First-principles data

TPSS run on HfCrSi2C4 [P3m1], on the lattice of HfMoSi2C4 finished: max. atomic spin moment ms = 2.006 μ_B
LDA+U run on SrCoF6 [R-3m], +2.25% uniaxial strain along [1-100] finished: max. atomic spin moment ms = 3.467 μ_B
GGA-PBEsol run on GeCu2O4 [No. 15] finished: max. atomic spin moment ms = 0.562 μ_B [lab value: GeCu2O4 (I41/amd): ordered moment 0.89 μB (for Cu, roughly, at 2 K, by neutron diffraction, on a powder)]
GGA-PBEsol run on RbVBr3 [No. 194] (remark: not the ground state) finished: max. atomic spin moment ms = 2.608 μ_B [lab value: ordered moment 1.53 μB (for V, neutron diffraction)]